Simulation summary

[mBJ] Sc2GaN3 [Immm]: calculated electronic band gap = 1.89 eV
[SevenNet-0 (machine-learned potential)] LiAgGa2O4 [P3m1], 1 + 1 superlattice: ΔHf = -1.42 eV/atom
[rev-vdW-DF2] TiMoS4 [P-6m2]: DOS near EF (about ±0.4 eV) = 0.223 states/eV per atom
[SevenNet-0 (machine-learned potential)] In2Al2PNSb2 [P3m1], 1 + 1 superlattice: ΔHf = -0.09 eV/atom
[PBE+D3(BJ)] 2H-SSeW: cell parameter a = 3.216 Å, unit cell dimension c = 12.44 Å, density ρ = 8.794 g cm⁻³, nearest-neighbor distance averaged over all atoms = 2.452 Å, average distance between W and its 6 nearest neighbours = 2.472 Å
[DFT-HSE06] MoS2, nanosheet, untwisted bilayer, S facing a hollow of the other layer (remark: doubtful): ionization potential = 5.76 eV
[PET-OMat-S (machine-learned potential)] ordered Zr0.5Ti0.5CrN2 [#123], periodic 1/1 multilayer: VRH shear modulus G = 120.3 GPa, modulus of elasticity (Hill average) = 298.2 GPa, elastic constant C11 = 367.3 GPa, elastic constant C12 = 128.5 GPa, elastic constant C13 = 83.08 GPa, elastic constant C33 = 395.2 GPa
[DFT-HSE06] PtSSe, sheet, two layers, turned 180°, Se over Se: calculated Eg^dir = 1.839 eV
[HSEsol] PtSeTe, sheet, two layers, turned 180°, Te over Se (remark: doubtful): ionization potential = 6.01 eV
[r2SCAN+D3(BJ)] Bi2Te3, nanosheet: conduction band minimum below the vacuum level = 4.21 eV
[DFT-HSE06] Zn2PBr, sheet: calculated electronic band gap = 1.27 eV
[HSE06@PBE] W4S4Se3Te [Pm]: calculated electronic band gap = 1.23 eV
[DFT-PBE] Sr2SeS [P4/mmm], 3 + 3 superlattice: calculated electronic band gap = 2.23 eV
[PBE+D3] SnGeSe4 [P-3m1], 2 + 2 superlattice (remark: doubtful: it includes the strain energy of another functional's geometry): ΔHf = -0.23 eV/atom
[MACE-MPA-0 (machine-learned potential)] Ru2NiPtGeSi3 [Pm], 1 + 1 superlattice: volume per atom = 14.1 Å³/atom
[DFT (LDA)] PtTe, sheet, two layers, turned 180°, Te over Te: DOS near EF (about ±0.2 eV) = 0.478 states/eV per atom, interlayer binding energy of the bilayer = 0.441 J/m^2
[PET-OMat-S (machine-learned potential)] hexagonal Na3P [P63/mmc]: volume per atom = 23.6 Å³/atom; vs expt.: volume = 23.32 Å³/atom (165 K, diffraction)
[DFT-r2SCAN] Mg6SSe5 [Cm]: calculated electronic band gap = 3.43 eV
[DFT (LDA)] NbSe2, sheet: electron work function = 5.77 eV
[rVV10] Zr2SSe3 [P-3m1]: volume per atom = 25.1 Å³/atom
[PET-OMAD-S (machine-learned potential)] AsCCsLuSc [#99], periodic 1/1 multilayer: VRH shear modulus G = 10.08 GPa, modulus of elasticity (Hill average) = 27.33 GPa, elastic constant C11 = 67.66 GPa, elastic constant C12 = 42.70 GPa, elastic constant C13 = 13.73 GPa, elastic constant C33 = 36.61 GPa
[PBE0] O4ScTa [#65]: calculated electronic band gap = 4.89 eV
[DFT-PBEsol] ordered SnTe0.25Se0.25S1.5 [#5], periodic 2/2 multilayer (remark: doubtful): harmonic mean of the directional hole effective masses = 1.204 m₀
[DFT-PBEsol] Al2As2BiIn2Sb [#25], periodic 1/1 multilayer: calculated electronic band gap = 0.00 eV